Simulation summary

K7Na3Cl10 (Cmmm); r2SCAN, of the electrons alone, at long wavelengths; refractive index: 1.512; double refraction: 0.002
PbWO3(TeO3) (Cm); r2SCAN, of the electrons alone, at long wavelengths; refractive index: 2.210; double refraction: 0.087
monoclinic magnesium wolframate; r2SCAN, of the electrons alone, at long wavelengths; refractive index: 2.025; double refraction: 0.211 [experiment: refractive index 2.167 (at 1064 nm, greatest principal value, prisms)]
VSrRbO4 (Cmcm); r2SCAN, of the electrons alone, at long wavelengths; refractive index: 1.753; double refraction: 0.035
chalcopyrite copper thiogallate (I-42d); r2SCAN, of the electrons alone, at long wavelengths; refractive index: 2.725; double refraction: 0.008 [experiment: refractive index 2.67 (chalcopyrite), size of the birefringence 0.0057 (ne < no)]
WKCsO4 (Cmcm); r2SCAN, of the electrons alone, at long wavelengths; refractive index: 1.586; double refraction: 0.009
HfNaF5 (Cmcm); r2SCAN, of the electrons alone, at long wavelengths; refractive index: 1.431; double refraction: 0.045
baddeleyite-type tantalum oxide nitride; r2SCAN, of the electrons alone, at long wavelengths; refractive index: 2.811; double refraction: 0.281
Ti2NbO2N3 (Cmcm); PBEsol, of the electrons alone, at long wavelengths; refractive index: 3.281; double refraction: 0.946
Lu2Ba3O5Te (P4/mmm); r2SCAN, of the electrons alone, at long wavelengths; refractive index: 2.160; double refraction: 0.021
NdNbO4 (neodymium orthoniobate) (P21/c); r2SCAN, of the electrons alone, at long wavelengths; refractive index: 2.208; double refraction: 0.079
TlNaCl4 (P4/nbm); r2SCAN, of the electrons alone, at long wavelengths; refractive index: 1.710; double refraction: 0.026